* InS, sheet, +0.5% biaxial strain in its plane: DFT (PBE) ionization potential (IP) 5.75 eV
* VSeTe (space group P-3m1, no. 164): rev-vdW-DF2 cell volume per atom 22.8 Å^3/atom
* NaTl-type ZnLi (space group Fd-3m, no. 227): DFT (PBE) calculated density 4.085 g cm⁻³, nearest-neighbor distance averaged over all atoms 2.673 angstrom, a-axis length 6.172 angstrom, mean bond length between the Zn site and its 8 nearest neighbours 2.673 angstrom [lab value: a = 6.21 Å (NaTl type)]
* anhydrous zinc sulfate (ZnSO4) (space group F-43m, no. 216), at 6 gigapascals: PET-OMat-S (machine-learned potential) cell volume per atom 18.8 Å^3/atom [lab value: ZnSO4 (Pnma) at ambient pressure: volume = 11.55 Å³/atom (diffraction)]
* CuLiO (space group I4/mmm, no. 139), under +3.38% shear between [110] and [001]: GLLB-SC harmonic mean of the directional hole effective masses 2.946 mₑ
* AlGaNSb (space group R3m, no. 160): rVV10 cell volume per atom 19.7 Å^3/atom
* BiAuSe2 (space group P3m1, no. 156): SevenNet-0 (machine-learned potential) (remark: doubtful: it relaxed to a cell whose proportions differ from the given one's by over 8%) E_form -0.19 eV per atom
* TiSi2O6 (space group C2, no. 5), -0.5% (100) biaxial strain: HSE06 hybrid DFT computed band gap Eg 6.05 eV